HSE03 gives the (111) surface of cuprite copper(I) oxide (12.4 Å film) a theoretical band gap of 1.52 eV. Experiment gives bulk Cu2O (cuprite, Pn-3m) a band gap of 2.0 eV.
PET-OMat-S+D3(BJ) (machine-learned potential) gives InGa2AlS6 [#146] a bulk modulus of 88 GPa.
rev-vdW-DF2 predicts that W2As2IBr [Pm] has a volume of 22.1 Å³/atom.
revPBE predicts that LaFeSi [#129] has a density of states within about 0.2 eV of the Fermi level of 0.897 states/eV per atom.
r2SCAN gives the neutral point defect V_Li in Li2TaNbO6 [#38] (30-atom cell) a net spin moment of the cell of 1 μB and a largest spin moment on one atom of 0.208 μB.
PBE0@PBE predicts that the (010) surface of MgZnO2 [#8] (4.9 Å film) has a theoretical band gap of 4.65 eV. When Mg0.5Zn0.5O (alloy) is measured, the band gap is 4.5 eV (film).
PBEsol gives the (001) surface of rutile vanadium dioxide [#136] (7.1 Å film) a magnetic moment of 0.20 μB/atom.
PBE gives the (11-20) surface of InAlS3 [R3c] (9.5 Å film) a surface energy of 0.35 J/m2.
rSCAN gives Ge3Si5C4 [#6] (remark: doubtful: it includes the strain energy of another functional's geometry) a formation energy of 0.58 eV/atom.
revPBE gives the (110) surface of CsCl-type ScCu (4.6 Å film) (remark: doubtful: it includes the strain energy of another functional's geometry) a surface energy of 1.16 J/m2.
PET-OMat-S (machine-learned potential) predicts that TiTaC [#160] has a volume of 13.6 Å³/atom.
PBE predicts that the point defect Ga_Si in alpha-cristobalite silicon dioxide (1 in 8) has a lattice constant a of 5.158 Å, a lattice constant c of 7.113 Å, a mean distance from the doped site to its 4 nearest neighbours of 1.836 Å and a change in volume per atom of 4.339 %.
PBE gives Fe substituting for Co in CoF2 [P42/mnm] (1 in 8) (remark: doubtful: the moment doesn't fit the electron count, so bands are partly filled on this k-mesh) a theoretical widest gap near the Fermi level of 0.526 eV and a theoretical gap between filled and empty levels of 0.000 eV.
HSE06@PBE gives the (11-20) surface of GaAlO3 [#161] (7.3 Å film) a theoretical band gap of 3.96 eV. In the lab, GaAlO3 (alloy, R-3c) shows a band gap of 6.45 eV (film, XPS energy-loss onset).
PBEsol gives Ti5MoIr6 [Pm] a lattice constant a of 5.408 Å, a lattice constant b of 4.432 Å and a lattice constant c of 7.419 Å.
LDA gives the neutral point defect As_Ga (site 2 of 2) in Ga2Al3As5 [#8] (30-atom cell, from the pure elements) (remark: doubtful: it includes the strain energy of another functional's geometry) a formation energy of 2.02 eV.
PBE+D3(BJ) predicts that rutile SnO2 [P42/mnm] has a theoretical band gap of 0.52 eV. In the lab, SnO2 (P42/mnm) shows a band gap of 3.5 eV (rutile).
r2SCAN predicts that Cd4SnSiO8 [#216] (remark: doubtful: it includes the strain energy of another functional's geometry) has an energy of mixing from Cd2SnO4 and Cd2SiO4 in the Fd-3m structure of 16.68 meV/atom.
PBEsol gives the (001) surface of SrHfO3 [Pnma] (11.5 Å film) an electron affinity of 2.04 eV.
LDA predicts that the point defect Sn_Sc in calcite-type scandium borate (12.5% Sn) has a net spin moment of the cell of 0.951 μB and a largest spin moment on one atom of 0.580 μB.
r2SCAN gives PtAg2Au3 [P4mm] (remark: doubtful: it includes the strain energy of another functional's geometry) a formation energy of 0.02 eV/atom.
HSE06@PBE gives the (001) surface of sodium sulphide (Na2S) [#62] (4.2 Å film) an ionization potential of 3.79 eV.
r2SCAN predicts that the point defect Ga_Al (site 3 of 4) in TiTaAl4 [#38] (1 in 24) has a density of states within about 0.4 eV of the Fermi level of 0.402 states/eV per atom.
PBE+D3(BJ) gives a two-dimensional structure of 1T-hafnium disulphide (2 layers) a theoretical band gap of 1.13 eV. When bulk HfS2 (P-3m1) is measured, the band gap is 2.06 eV (20 K, transmittance and thermoreflectance).
PBEsol predicts that Mn3Fe3GaP [#115] has a density of states within about 0.4 eV of the Fermi level of 0.790 states/eV per atom, a spin polarisation near the Fermi level of -4.43 % and a largest spin moment on one atom of 2.088 μB.
PBEsol predicts that the (11-20) surface of Y2ScGaN4 [R3m] (4.9 Å film) has an electron affinity of 2.51 eV.
HSE03 predicts that a slab model of the (0001) surface of lithium bismuthide (Li3Bi) (about 8 Å thick, with Na for the outermost Li) has a theoretical smallest direct gap of 0.354 eV.
LDA gives the point defect Te_As in SrAg4AsSb [#160] (1 in 4) (remark: doubtful: it includes the strain energy of another functional's geometry) a substitution energy of 0.04 eV.
r²SCAN+D4 predicts that Ga8Te2Se3S3 [#156] (remark: doubtful: it includes the strain energy of another functional's geometry) has an energy of mixing from Ga4TeSe3 and Ga4TeS3 in the P3m1 structure of 5.568 meV/atom.
HSE06 predicts that the (11-20) surface of magnesium germanium nitride (MgGeN2) [#156] (8.0 Å film) has an ionization potential of 5.71 eV.
rSCAN predicts that a two-dimensional structure of In2Ga2SeSTe2 (remark: doubtful) has an ionization potential of 5.71 eV.
LDA gives the (100) surface of hafnium titanate (HfTiO4) [#119] (7.8 Å film) an ionization potential of 7.00 eV.